Simulation summary

Calculations on Li on the Cu site in θ-Al2Cu (1 in 8) with DFT-r2SCAN yield a substitution energy E_sub of 0.7 eV. Calculations on zinc-blende aluminium antimonide with PBE+D4 yield a Voigt–Reuss–Hill shear modulus of 29.27 GPa, a Hill-averaged Young's modulus of 74.57 GPa, an elastic stiffness coefficient c11 of 81.59 GPa, an elastic stiffness coefficient c12 of 41.64 GPa, an elastic stiffness coefficient c44 of 37.82 GPa and a Voigt-Reuss-Hill Poisson ratio ν_VRH of 0.274. In experiments on AlSb (F-43m), the shear modulus is 31.9 GPa, the Young's modulus is 79.4 GPa (zincblende, isotropic polycrystal average), the C11 is 89.4 GPa (ZnS type, single crystal, adiabatic), the C12 is 44.3 GPa (cubic ZnS structure), the C44 is 41.5 GPa (single crystal, 298 K, adiabatic) and the Poisson's ratio is 0.268 (isotropic average of measured elastic constants). With DFT-PBE, we obtain for H2Zn4AsPO10 in P1 an atomic volume of 11 Å^3/atom. Calculations on ordered Sn0.125Ge0.125Si0.75 in Cm with DFT-r2SCAN yield an average distance from Ge to its 4 nearest neighbors of 2.458 Å and an average distance from Sn to its 4 nearest neighbors of 2.572 Å. With PET-MAD-S 1.6+D3(BJ) (machine-learned potential), we obtain for zinc-blende AlP in F-43m an atomic volume of 20 Å^3/atom. Calculations on a (100) slab of PtNiGe2 in Pmn21 (7.2 Å film) with DFT-PBEsol yield a surface energy γ of 1.5 J/m2. With PBE+U, we obtain for N substituting for O (4-fold site) in Ni3SO6 in R3 (1 in 24) (remark: not the ground state) a theoretical largest gap near E_F of 0.823 eV and a theoretical HOMO-LUMO energy gap ΔE_HL of 0.250 eV. With r2SCAN+rVV10, we obtain for rock-salt titanium(III) nitride a compression modulus of 302 GPa. Measurements on it find a bulk modulus of 325 GPa (cubic). Calculations on Cl substituting for O (4-fold site) in HfZr2TiO8 in Fmm2 (1 in 16) with DFT-r2SCAN yield a total magnetization of the cell of 1 μB and a largest local spin magnetic moment μ_spin of 0.853 μB. With DFT-PBEsol, we obtain for ordered Ta0.25Nb0.75O2 in Pmmm an atomic volume of 12 Å^3/atom. Calculations on a (001) slab of cotunnite-type strontium dihydride in Pnma (7.2 Å film) with HSE06@PBE yield a CBM depth below vacuum of 1.1 eV. With DFT (LDA), we obtain for Sc on the Ti site in titanium monosilicide (TiSi) in Cmmm (1 in 16) a DOS within ~0.4 eV of E_F of 0.602 states/eV per atom. Calculations on a (111)-oriented film of IrSi2 (about 10 Å thick, with Ge for the outermost Si) with DFT-PBEsol yield a DOS within ~0.2 eV of E_F of 0.504 states/eV per atom. With DFT-PBEsol, we obtain for Ta on the Nb site in NbSF2 in P4/mmm (1 in 8) a DOS within ~0.4 eV of E_F of 0.454 states/eV per atom. Calculations on a (11-20) slab of AuInTe2 in R3m (9.3 Å film) with DFT-PBE yield a mean NN distance of 2.736 Å, a distance between the top and bottom atomic planes of the slab of 8.167 Å and a minimum nearest-neighbour distance of 2.640 Å. Calculations on Hf5NbC6 in C2/m with DFT-PBE yield a DOS within ~0.4 eV of E_F of 0.188 states/eV per atom, a Voigt–Reuss–Hill shear modulus of 193.5 GPa, a Hill-averaged Young's modulus of 462.0 GPa, a Voigt-Reuss-Hill Poisson ratio ν_VRH of 0.194, a longitudinal sound velocity v_l (polycrystalline) of 6.542 km/s and a transverse elastic wave velocity in the polycrystal of 4.031 km/s. With MACE-MPA-0 (machine-learned potential), we obtain for Cr3Si in Pm-3n a formation energy from the elements of -0.3 eV/atom. In experiments on it, the formation enthalpy is -30 kcal/mol (298 K). Calculations on a (100) slab of ordered Hf0.5Ti0.5O2 in C2 (9.7 Å film) with HSEsol yield a CBM depth below vacuum of 4.2 eV. Calculations on Sn2GePb in C2 with DFT-PBE yield a cell length a of 6.504 Å, a b of 6.491 Å, a c-axis lattice parameter of 6.634 Å, a mass per unit volume of 6.133 g/cm3, a mean NN distance of 2.791 Å and an average distance from Pb to its 4 nearest neighbors of 2.926 Å. Calculations on a neutral Mn vacancy in MnFeP2 in Pmn21 (32-atom cell, from the pure elements) with SevenNet-l3i5 (machine-learned potential) yield an E_f of 1.3 eV. Calculations on a (001) slab of ordered Zr0.2Ti0.8N in Immm (15.2 Å film) with optB88-vdW yield a WF of 2.9 eV. With PBE0@PBE, we obtain for the (11-20) surface of ferroelectric LiTaO3 in R3c (5.1 Å film) a CBM depth below vacuum of 1.5 eV. Calculations on P substituting for Si (next to 1 Ge and 3 Si) in Si2CGe in R3m (1 in 14) with DFT (LDA) yield a DOS within ~0.4 eV of E_F of 0.163 states/eV per atom. Calculations on AgRh in P4/mmm with DFT-PBE yield a net magnetization of 0.3 μ_B/atom. With DFT (LDA), we obtain for a neutral Mo vacancy (site 2 of 2) in delta-molybdenum mononitride in P63mc (32-atom cell, N-rich) (remark: doubtful: it includes the strain energy of another functional's geometry) an E_f of -0.1 eV. With DFT (LDA), we obtain for Mn on the Zn site in ordered Mg0.5Cd0.25Zn0.25S in I-42m (under +1.2% of biaxial strain in the (001) plane, 1 in 4) a total magnetization of the cell of 5 μB and a largest local spin magnetic moment μ_spin of 4.302 μB. With PET-OMAD-S+D3(BJ) (machine-learned potential), we obtain for ordered AlAs0.25P0.75 in P-43m a longitudinal sound velocity v_l (polycrystalline) of 6.994 km/s, a transverse elastic wave velocity in the polycrystal of 3.792 km/s and a Debye temperature Θ_D from the average sound velocity of 460.4 K. With DFT-PBE, we obtain for Li3Cu2O4 in C2/m a DOS within ~0.4 eV of E_F of 0.282 states/eV per atom and a largest local spin magnetic moment μ_spin of 0.277 μB. With DFT (LDA), we obtain for the (100) surface of KLaTiO4 in P4/nmm (7.6 Å film) a CBM depth below vacuum of 2.0 eV. With DFT-PBEsol, we obtain for ilmenite sodium metaantimonate in R-3 a CBM effective mass of 0.39 mₑ. Calculations on HgInGaTe4 in I-4 with WC yield a compression modulus of 31 GPa. Calculations on a neutral Te vacancy (site 5 of 6) in a sheet of Bi3SbTe6 (20-atom cell) with DFT (LDA) (remark: doubtful) yield a CBM depth below vacuum of 4.5 eV.